Compound  Space group  Functional  Remark  Volume per atom [Å^3/atom]  measured
antiperovskite Sc3InN  Pm-3m  LDA  -  16.7  volume 17.60 Å³/atom (diffraction)
HgZnSSe  P3m1  PBEsol  -  23.9  -
AlGa3P4  P-43m  PBE  -  21.2  -
Na4InVO6  Cm  PBEsol  -  14.9  -
orthorhombic tridymite (SiO2)  C2221  PET-OMAD-S (machine-learned potential)  -  15.3  volume 15.08 Å³/atom (diffraction)
Na3AuO  Pm-3m  PBE  -  19.7  -
Al2B3N2P3  Cm  MACE-MPA-0 (machine-learned potential)  -  12.3  -
TlGaAl2  P2/m  MACE-MPA-0 (machine-learned potential)  -  21.2  -
Ga2AlBN2P2  Pm  PET-OMat-S (machine-learned potential)  -  13.8  -
KSbO3  R-3  r2SCAN  -  15.4  volume 15.11 Å³/atom (diffraction)
CoNi2Si6  I4/mmm  MACE-MPA-0 (machine-learned potential)  -  13.3  -
NiWO4  P2/c  SevenNet-l3i5 (machine-learned potential)  not the ground state  11.2  volume 10.65 Å³/atom (diffraction)
GeSb2Te4  R-3m  PBEsol  -  28.8  -
InAlN2  I-42d  PET-MAD-S 1.6 (machine-learned potential)  -  12.7  -
Ca9SnGe2O3  P-3m1  SevenNet-l3i5 (machine-learned potential)  -  21.8  -
Na3BSe3  C2/c  PET-OMat-S (machine-learned potential)  -  24.4  -
A15 Nb3Ga  -  r2SCAN  -  17.2  volume 17.21 Å³/atom (diffraction)
MnNiTi2O6  R3  PBEsol  not the ground state  10.2  -
LuGe2NbO8  I-4m2  SevenNet-l3i5 (machine-learned potential)  -  12.0  -
HfTiO4  P2/c  r2SCAN  -  12.7  -
Ge5Si3  P3m1  SevenNet-0 (machine-learned potential)  -  22.3  -
Ti3VO8  C2/m  SevenNet-l3i5 (machine-learned potential)  -  10.6  -
Al3InPAs3  Pm  MACE-MPA-0 (machine-learned potential)  -  24.1  -
Pb6TeS2Se3  Cm  r2SCAN  -  30.6  -